Computed values

trigonal Ga$_{2}$AlSbAs$_{2}$ (No. 156) (+1% biaxial strain in the (10-10) plane) was studied in PW91 (remark: doubtful: it includes the strain energy of another functional's geometry), where its strain energy per atom equals -3.403 meV per atom.
monoclinic PtSnS$_{4}$ (No. 10) (+1% biaxial strain in the (100) plane) was studied in LDA (remark: doubtful: it includes the strain energy of another functional's geometry), where its strain energy per atom equals 4.797 meV per atom.
ZrW2TaSi8 (C222) was studied in WC (remark: doubtful: it includes the strain energy of another functional's geometry), where its E$_{form}$ equals -0.4 eV atom⁻¹.
Within PBE, theta-aluminum oxide (-1% biaxial strain in the (001) plane) is found to have a volume per atom of 10 A^3/atom. Measurements on unstrained Al2O3 (C2/m) find a volume of 9.37 Å³/atom (diffraction).
YIn3 (Fm-3m) (at 3 GPa) was studied in PET-MAD-S 1.6 (machine-learned potential), where its volume per atom equals 25 A^3/atom. In experiments on YIn3 (Pm-3m) at ambient pressure, the volume is 24.33 Å³/atom (diffraction).
Within LDA, ScAlN2 (I41/amd) is found to have an E$_{form}$ of -1.9 eV atom⁻¹.
HgZnTe2 (P3m1) was studied in Stillinger-Weber (force field), where its volume per atom equals 31 A^3/atom.
tetragonal Cd$_{7}$S$_{5}$Se$_{2}$ (No. 119) was studied in PET-OMAD-S (machine-learned potential), where its G$_{H}$ equals 15.64 GPa, its Young's modulus (Voigt–Reuss–Hill average) equals 43.02 GPa, its C$_{11}$ equals 84.43 GPa, its C$_{12}$ equals 36.73 GPa, its C$_{13}$ equals 51.33 GPa and its C$_{33}$ equals 68.45 GPa.
PbSi5Ge6 (P3m1) was studied in PBE (remark: doubtful), where its near-Fermi-level density of states (DOS, window half-width ≈ 0.4 eV) equals 0.122 states/eV per atom.
Within PET-OMAD-S (machine-learned potential), hexagonal ZnTe (zinc telluride) (No. 186) is found to have a frequency of the lowest Γ-point optical mode (negative values denote imaginary frequencies) of 34.01 cm-1.
hexagonal PtIr$_{3}$Cu$_{6}$ (No. 187) was studied in PBE+D3(BJ)-ATM, where its near-Fermi-level density of states (DOS, window half-width ≈ 0.2 eV) equals 0.957 states/eV per atom.
alpha-quartz GeO2 (P3221) was studied in HSE06@PBE, where its theoretical band gap equals 5.3 eV. In experiments on it, the band gap is 6.6 eV (hexagonal, quartz type).